According to r2SCAN, CsNbB₂O₆ (Pmn2₁, no. 31) has an atomic volume of 14.8 A^3/atom. Measurements on CsNbB2O6 (Pmn21) find a volume of 14.58 Å³/atom (diffraction). At the r2SCAN+rVV10 level, the (001) facet of WPt intermetallic (Pmma, no. 51) shows a surface energy of 2.85 J/m^2. According to VASP (LAK), the CdSe-on-GaInAs₂ stack (GaInAs₂ strain +2.5%, cation-first sequence) (remark: positive if it keeps its carrier in the second material) has a VB offset of 1.14 eV and an offset between the conduction band minima of -0.248 eV. At the r2SCAN level, Cs₂B₉C₂N₇ (Amm2, no. 38) shows a crystallographic density Dx of 2.62 g/cc, an energy above the lowest-energy combination of other phases of -11 meV per atom and a cohesive energy of 6.36 eV/atom. According to r2SCAN, the (001) surface of tetragonal BaNi2As2 (I4/mmm) (no spin) has a surface energy of 0.73 J/m^2. According to r2SCAN, Eu₂CuAsF₂ (R3m, no. 160) has an E_form of -2.46 eV/atom. At the r2SCAN+rVV10 level, Ba₂Pt intermetallic (Fm3̄m, no. 225) shows an atomic volume of 36.5 A^3/atom. At the PBE level, LuMgIn intermetallic (P6̄2m, no. 189) shows a crystallographic density Dx of 7.07 g/cc, an energy above the lowest-energy combination of other phases of -65 meV per atom, a cohesive energy of 2.98 eV/atom and a DOS at EF of 0.16 per eV per atom. At the r2SCAN level, LaNi4Cd (F-43m) shows an atomic volume of 15.1 A^3/atom. According to r2SCAN, perovskite LaErO₃ has a Wulff shape elongation of 1.04, a flatness of the equilibrium crystal habit of 1.04, a dominant facet family's share of the equilibrium crystal shape (ECS) area of 63 %, an area-weighted mean surface energy from the Wulff construction of 1.19 J/m^2, an energy of formation of a 5 nm nanocrystal of -3.681 eV/atom and an ECS sphericity of 0.92. At the r2SCAN level, yttrium nickel thorium nitride (YNi₂Th₂N₅) (Immm, no. 71) shows a net magnetic moment μ of 0.00 μB/atom. At the r2SCAN+rVV10 level, the (100) surface of ThO (Fm-3m) shows a surface energy of 1.52 J/m^2.